First-principles data

Ta2Zn3O8 (C2/c) by Boltzmann equation in the hybrid HSE06 -> off-diagonal share of the lattice thermal conductivity at 300 K in an HSE06 BTE calculation 6.17 %, κ_ph anisotropy ratio (max/min, 300 K, HSE06-BTE) 1.30, lattice thermal conductivity along the least conductive direction at 300 K (BTE, HSE06) 5.72 W/(m K), mode-averaged relative phonon linewidth ⟨Γ/ω⟩ (HSE06 + BTE, 300 K) 2.05 %, directionally averaged HSE06 κ_L at 300 K 6.52 W/(m K)
Mg3Te2Se (Cc), temperature: 300, mass of: Mg, mass: 112.4 by Boltzmann equation in r2SCAN+rVV10, with Mg's mass set to 112.4 -> relative coherence contribution to the lattice thermal conductivity at 300 K (BTE, r2SCAN, one element's mass changed) 2.44 %, four-phonon scattering fraction for heat-carrying modes at 300 K from the Boltzmann transport equation with r2SCAN and an altered atomic mass for one element 13.6 %, mean free path above which phonons carry half of the heat at 300 K (Boltzmann transport equation, r²SCAN, altered mass for one element) 117.2 nm, r2SCAN phonon thermal conductivity in the a direction at 300 K from Boltzmann transport theory with one element's mass artificially altered 6.10 W/(m K), b-axis lattice thermal conductivity at 300 K (BTE, r2SCAN) with the atomic mass of one element changed 5.45 W/(m K), c-axis lattice thermal conductivity at 300 K from the Boltzmann transport equation in r2SCAN with the atomic mass of one element altered 5.98 W/(m K)
LiBO2 (I-42d) by HSE -> BTE-calculated a-axis lattice thermal conductivity κ_L at T = 300 K at the HSE06 level 35.88 W/(m K), b-axis lattice thermal conductivity at 300 K (HSE06, phonon BTE) 35.88 W/(m K), lattice thermal conductivity along the c axis at 300 K (BTE, HSE06) 38.23 W/(m K), HSE06 BTE mean free path Λ_50 at 50% thermal conductivity accumulation at 300 K 73.1 nm, mean lattice contribution to the thermal conductivity at 300 K with all elements monoisotopic (Boltzmann equation, HSE06) 37.97 W/(m K), fractional four-phonon scattering rate Γ_4/Γ_tot of heat-carrying phonons at 300 K from the HSE06 Boltzmann transport equation (BTE) 4.1 %
AlTlSiO4 (Pnma) by r²SCAN -> formation energy -2.7 eV atom⁻¹
Ta4Sr5O15 (P-3m1) by HSE -> computed energy band gap 4.6 eV; vs experimental value: band gap = 4.51 eV (powder, optical absorption)
Hf2Sb3Te (Cm) by r2SCAN+rVV10 -> cell volume per atom 25 A^3/atom
Nb2Ba2O7 (P-1) by r2SCAN, of the electrons alone, at long wavelengths -> n_max − n_min 0.037, index of refraction 1.822
Ir2CaP2 (P3221) by r²SCAN -> magnetic moment per atom 0.0 μ_B/atom
Pt4Ir (R-3m), (01-15) surface by r²SCAN -> surface formation energy 1.8 J m-2
Fe2BeO4 (Pnma) by Boltzmann equation in r2SCAN+U (remark: without scattering by spins) -> lattice thermal conductivity anisotropy κ_max/κ_min at 300 K (r2SCAN+U, BTE) 1.55, lattice thermal conductivity along the least conductive direction at 300 K (BTE, r2SCAN+U) 8.14 W/(m K), average lattice thermal conductivity at 300 K from the Boltzmann transport equation with r2SCAN+U 10.71 W/(m K)
SnLi4Se4 (Pnma) by r2SCAN+rVV10 -> bulk modulus 30 GPa
Ba2WO5 (Pnma) by r2SCAN's bands fitted to HSE06's (with spin-orbit coupling) -> HSE06+SOC band gap of the bands used 4.33 eV
Ni3MgSi2 (P63/mmc) by phonons alone in PBEsol, at 300 K -> electron mean free path at 300 K 12.3 nm
CaLaFeVO6 (Pc) by r²SCAN -> T_vis (daylight, 10 nm thick film) 84 %, −ε′/ε″ (633 nm) 0.00, reflectance at 633 nm 17 %, reflectance difference between polarizations at 633 nm 4 points, avg. imaginary dielectric constant from band-to-band transitions (800–2500 nm) 6.1, average C_abs/V of a small sphere in water (λ = 700–1350 nm) 5.54 μm² per μm³
monoclinic HfO2 (P21/c) by HSE -> largest principal value of the lattice thermal conductivity tensor at 300 K (HSE06, phonon BTE) 13.19 W/(m K)
Al12CdO19 (P63/mmc), gap: HSE06, wavelength: 589, thickness: 500 by r2SCAN+rVV10 -> computed E_P at the smallest direct gap 0.00 eV